Simulation summary

Q: What does DFT-r2SCAN give for CsLaCd₃Te₅ (R3m, no. 160)?
A: The cell volume per atom is 38.6 Å^3/atom.

Task: estimate the r2SCAN+rVV10 result for RbAuSe (Cmcm, no. 63).
Answer: cell volume per atom 31.3 Å^3/atom
In experiments on it, the volume is 31.76 Å³/atom (diffraction).

Task: estimate the r2SCAN+U+rVV10 result for AgFeOBr₂ (Pca2₁, no. 29).
Answer: cell volume per atom 22.6 Å^3/atom

Q: What does DFT-PBE give for Mg₅Be₃B₁₂ (P2/m, no. 10)?
A: The cell volume per atom is 9.1 Å^3/atom.

Q: What does DFT-r2SCAN give for KOCN (R3m, no. 160)?
A: The cell volume per atom is 19.8 Å^3/atom.

Q: What does r2SCAN+rVV10 give for rock-salt HgTe (Fm-3m)?
A: The cell volume per atom is 27.6 Å^3/atom.
Experiment gives HgTe (F-43m) a volume of 33.50 Å³/atom (diffraction).

Task: estimate the DFT-r2SCAN result for Mn₂FeGe₂ (Pnma, no. 62).
Answer: cell volume per atom 14.6 Å^3/atom

Task: estimate the DFT-PBE result for Cs2Rh3Te4 (Fmmm).
Answer: cell volume per atom 34.2 Å^3/atom

Q: What does r2SCAN+rVV10 give for RbBaAlF6 (F-43m)?
A: The cell volume per atom is 14.7 Å^3/atom.

Task: estimate the r2SCAN+U result for LuFe₄Hf₃O₁₂ (P2₁/m, no. 11).
Answer: cell volume per atom 10.5 Å^3/atom

Q: What does DFT-r2SCAN give for ordered CdTe₀.₅Se₀.₅ (I4̄2d, no. 122)?
A: The cell volume per atom is 32.0 Å^3/atom.

Task: estimate the DFT-PBE result for Y₂GeTe (R3̄m, no. 166).
Answer: cell volume per atom 27.7 Å^3/atom

Q: What does DFT-PBE give for NbAs (I4₁md, no. 109)?
A: The cell volume per atom is 17.7 Å^3/atom.
When it is measured, the volume is 17.39 Å³/atom (diffraction).

Q: What does r2SCAN+rVV10 give for Hf₂PS₂ (R3̄m, no. 166)?
A: The cell volume per atom is 20.4 Å^3/atom.

Q: What does DFT-r2SCAN give for MnCuGe (R3m, no. 160)?
A: The cell volume per atom is 16.0 Å^3/atom.

Task: estimate the DFT-r2SCAN result for β-MoGe2 (I4/mmm) (no spin).
Answer: cell volume per atom 15.0 Å^3/atom
As measured, MoGe2 (Pnma) has a volume of 15.65 Å³/atom (diffraction).